Sn2PtNiSr in P4/nmm was studied in OFR2, where its mean density of states in a window of roughly ±0.2 eV centred on E_F equals 0.557 states/eV per atom.

Within GGA-PBEsol, AgCuAl2O4 in P-6m2 is found to have a bulk modulus B_0 of 176 GPa.

Within MACE-MPA-0 (machine-learned potential), Li4SrGe3 in P4/mmm (remark: without LO-TO splitting) is found to have a highest Γ-point phonon frequency of 359 cm^-1.

TiAg in I41/amd was studied in EAM (force field), where its mean atomic volume equals 17.7 Å³ per atom. As measured, TiAg (P4/mmm) has a volume of 17.17 Å³/atom (diffraction).

Within HSE06 hybrid DFT, KCN5O2 in Cc (-0.5% (001) biaxial strain) is found to have a d_max from C to its first coordination shell of 1.422 angstrom and a (001) out-of-plane strain of 0.467 %.

chalcopyrite silver aluminum sulfide was studied in GGA-PBEsol, where its S-wave velocity of the polycrystalline material equals 2.301 km/s and its Θ_D (elastic) equals 281.4 K.

Within GGA-PBEsol, potassium tetratitanate in C2/m (uniaxially strained by +1.2% along [010]) is found to have a mean atomic volume of 13.2 Å³ per atom.

Within r2SCAN meta-GGA, HfTi3Si2Ge2 in Pm (+1% uniaxial strain along [001]) is found to have a d_max from Si to its first coordination shell of 2.796 angstrom and a ⟨ε_⊥⟩ of -0.273 %.

VTiGe in I4/mmm was studied in r2SCAN-L, where its mean density of states in a window of roughly ±0.2 eV centred on E_F equals 0.561 states/eV per atom.

Fr3HI2 in P-3m1 was studied in r2SCAN+SOC, where its formation energy per atom equals -1.25 eV per atom.

CuCaPH in P63mc was studied in GGA-PBEsol, where its mean atomic volume equals 15.2 Å³ per atom.

Within PBEsol+DMFT, Nb2Zr3C4 in C2/m is found to have a largest long-lived d-shell local moment in the paramagnetic state of 0.068 Bohr magnetons, a largest instantaneous d-shell magnetic moment of 1.665 Bohr magnetons and a quasiparticle mass enhancement factor m*/m_b of 1.044.

Hf2Pd3Au4 in C2/m (+2.4% uniaxial strain along [010]) was studied in r2SCAN meta-GGA, where its mean density of states in a window of roughly ±0.2 eV centred on E_F equals 0.321 states/eV per atom, its energy relative to the unstrained structure equals 3.175 meV atom⁻¹ and its longitudinal stress in uniaxial tension (+) or compression (−) equals 2.479 GPa.

Within HSE06+D3(BJ), SrClI in C2/m (remark: doubtful: it includes the strain energy of another functional's geometry) is found to have a formation energy per atom of -2.50 eV per atom.

Rh4Co4W in Cm (-1% (100) biaxial strain) was studied in HSE06 hybrid DFT, where its net spin moment equals 1.01 Bohr magnetons per atom.

Within mBJ, HfSi2O6 in C222 (at 20 GPa) is found to have an electron effective mass of 1.13 m_0.